First-principles data

We ran PBEsol on the point defect Mn_Ti in tetragonal TiRu₄Ge₃ (I4/mmm) (1 in 4) and found that its density of states within about 0.4 eV of the Fermi level is 0.250 states/eV per atom, its spin polarisation near the Fermi level is 25.89 %, its net spin moment of the cell is 3.091 μB and its largest spin moment on one atom is 3.070 μB.
When the point defect Ag_Ir (site 2 of 3) in orthorhombic La₂Ir₅B₄ (Fmmm) (1 in 15) is calculated with optB88-vdW, the density of states within about 0.4 eV of the Fermi level is 0.366 states/eV per atom.
When orthorhombic TiTaCo₆ (Pmm2) is calculated with PBEsol, the density of states within about 0.4 eV of the Fermi level is 1.221 states/eV per atom, the spin polarisation near the Fermi level is -33.47 % and the largest spin moment on one atom is 0.941 μB.
When monoclinic Ta₂WS₆ (C2/m) is calculated with SG4, the density of states within about 0.4 eV of the Fermi level is 0.322 states/eV per atom.
When cubic NpP (Fm3̄m) is calculated with r²SCAN, the density of states within about 0.4 eV of the Fermi level is 1.305 states/eV per atom, the spin polarisation near the Fermi level is 81.19 % and the largest spin moment on one atom is 3.407 μB. In the lab, it shows an ordered moment of 2.2 μB (for Np).
We ran BEEF-vdW on Cu8P (I4/mmm) and found that its density of states within about 0.4 eV of the Fermi level is 0.309 states/eV per atom.
We ran r²SCAN on the point defect Ga_B (6-fold site) in hexagonal Ta₇Ru₆B₈ (P6/m) (1 in 16) and found that its density of states within about 0.4 eV of the Fermi level is 0.407 states/eV per atom.
We ran BEEF-vdW on trigonal Pd₂Au₃CuSn₆ (P3̄m1) and found that its density of states within about 0.4 eV of the Fermi level is 0.379 states/eV per atom.